According to MACE-MPA-0 (machine-learned potential), BeHgMnTe$_{3}$ [Imm2, orthorhombic] (remark: not the ground state) has a shear modulus (Hill average) of 16.45 GPa, a Young's modulus (Hill average) of 43.65 GPa, a Poisson's ratio (Hill average) of 0.327, a longitudinal speed of sound in a polycrystal of 3.301 km/s, a transverse speed of sound in a polycrystal of 1.673 km/s and an elastic Debye temperature of 178.7 K. According to PET-OMat-S (machine-learned potential), HfCuIn [P63mc] has a bulk modulus of 104 GPa. According to r2SCAN+rVV10, O$_{4}$Rb$_{4}$Ru [C2/m, monoclinic] has a formation energy of -1.4 eV/atom. According to HSE, Al$_{2}$PtV [P4/mmm, tetragonal] has a density of states within about 0.2 eV of the Fermi level of 0.497 states/eV per atom, a mean Fermi velocity of 4.502 10⁵ m/s, a shear modulus (Hill average) of 72.76 GPa, a Young's modulus (Hill average) of 192.6 GPa, an elastic constant C11 of 272.7 GPa and an elastic constant C12 of 152.7 GPa. At the HISS level, InN$_{2}$Sc [Cm, monoclinic] shows an elastic Debye temperature of 435.5 K. Experiment gives unstrained MoTe2 (P63/mmc) a highest zone-centre phonon of 290 cm⁻¹ (micro-Raman). At the r2SCAN+rVV10 level, 2H-molybdenum ditelluride [P6$_{3}$/mmc, hexagonal] (under uniaxial strain of -1% in the [11-20] direction) (remark: without LO-TO splitting) shows a highest zone-center phonon frequency of 293 cm-1. According to GGA-PBEsol, CuBaF3 [Pm-3m] has a lowest optical phonon at the zone centre (negative if imaginary) of -110.9 cm⁻¹. According to mBEEF, Hf$_{3}$InN [Pmmm, orthorhombic] has a volume of 18 Å³/atom. At the HSE level, Cd$_{2}$Se$_{3}$Te$_{2}$Zn$_{3}$ [R3m, rhombohedral] shows a computed smallest direct gap of 0.927 eV and a hole mass (harmonic mean over directions) of 0.319 m_e. At the HSE level, MgNbZn$_{2}$ [P4/mmm, tetragonal] (remark: doubtful: it includes the strain energy of another functional's geometry) shows a formation energy of 0.0 eV/atom. According to HSE, Mo$_{2}$O$_{8}$W [P-3m1, trigonal] (remark: doubtful: it includes the strain energy of another functional's geometry) has a formation energy of -1.9 eV/atom. According to SG4, TiRhCu [C2/c] has a density of states within about 0.2 eV of the Fermi level of 0.503 states/eV per atom.